the silver indium sulfide AgInS2 [C2/m] was studied in r2SCAN+D4, where its shear modulus (Hill average) equals 25.31 GPa, its Young's modulus (Hill average) equals 68.67 GPa, its Poisson's ratio (Hill average) equals 0.357, its longitudinal speed of sound in a polycrystal equals 4.330 km/s, its transverse speed of sound in a polycrystal equals 2.044 km/s and its elastic Debye temperature equals 253.8 K. When AgInS2 (chalcopyrite, I-42d) is measured, the Debye temperature is 201 K. the cadmium magnesium oxide CdMg3O4 [Amm2] was studied in MACE-MPA-0+D3(BJ) (machine-learned potential), where its shear modulus (Hill average) equals 29.13 GPa, its Young's modulus (Hill average) equals 79.57 GPa, its highest zone-centre vibration of the computed cell equals 587.0 cm⁻¹, its Poisson's ratio (Hill average) equals 0.366, its longitudinal speed of sound in a polycrystal equals 6.002 km/s and its transverse speed of sound in a polycrystal equals 2.761 km/s. Zn6SeSTe4 [C222] was studied in Stillinger-Weber (force field), where its shear modulus (Hill average) equals 28.15 GPa, its Young's modulus (Hill average) equals 74.63 GPa, its highest zone-centre vibration of the computed cell equals 402.4 cm⁻¹, its energy of mixing from Zn3STe2 and Zn3SeTe2 in the I-4m2 structure equals 0.085 meV/atom, its Poisson's ratio (Hill average) equals 0.326 and its longitudinal speed of sound in a polycrystal equals 4.492 km/s. CuAu-I AlGaAs2 was studied in DFT-PBEsol, where its shear modulus (Hill average) equals 40.49 GPa, its Young's modulus (Hill average) equals 102.2 GPa, its energy of mixing from AlAs and GaAs in the F-43m structure equals 3.242 meV/atom, its Poisson's ratio (Hill average) equals 0.263, its longitudinal speed of sound in a polycrystal equals 5.316 km/s and its transverse speed of sound in a polycrystal equals 3.016 km/s. Sc2AlGaSiO8 [Cm] was studied in SevenNet-0 (machine-learned potential), where its shear modulus (Hill average) equals 59.79 GPa, its Young's modulus (Hill average) equals 158.5 GPa, its highest zone-centre vibration of the computed cell equals 750.0 cm⁻¹, its energy of mixing from Sc2Ga2SiO8 and Sc2Al2SiO8 in the C2/m structure equals 1.986 meV/atom, its Poisson's ratio (Hill average) equals 0.325 and its longitudinal speed of sound in a polycrystal equals 7.514 km/s. the lanthanum scandium aluminum oxide La2ScAlO6 [R-3] was studied in MACE-MPA-0+D3(BJ) (machine-learned potential), where its shear modulus (Hill average) equals 79.40 GPa, its Young's modulus (Hill average) equals 207.9 GPa and its highest zone-centre vibration of the computed cell equals 701.8 cm⁻¹. Within DFT (LDA), the potassium sodium selenide KNa3Se2 [P-4m2] is found to have a shear modulus (Hill average) of 10.77 GPa, a Young's modulus (Hill average) of 28.41 GPa and an energy of mixing from K2Se and Na2Se in the Fm-3m structure of 33.70 meV/atom. cubic SnTe was studied in PET-MAD-S 1.6 (machine-learned potential), where its shear modulus (Hill average) equals 20.09 GPa, its Young's modulus (Hill average) equals 51.22 GPa, its elastic constant C11 equals 100.3 GPa, its elastic constant C12 equals 6.71 GPa, its elastic constant C44 equals 10.46 GPa and its Poisson's ratio (Hill average) equals 0.275. Experiment gives SnTe (Fm-3m) a shear modulus of 19.7 GPa (ultrasonic pulse echo), a Young's modulus of 51.2 GPa (ultrasonic pulse echo), a C11 of 112.5 GPa (298 K), a C12 of 7.5 GPa (298 K), a C44 of 9.69 GPa (298 K) and a Poisson's ratio of 0.267 (isotropic average of measured elastic constants).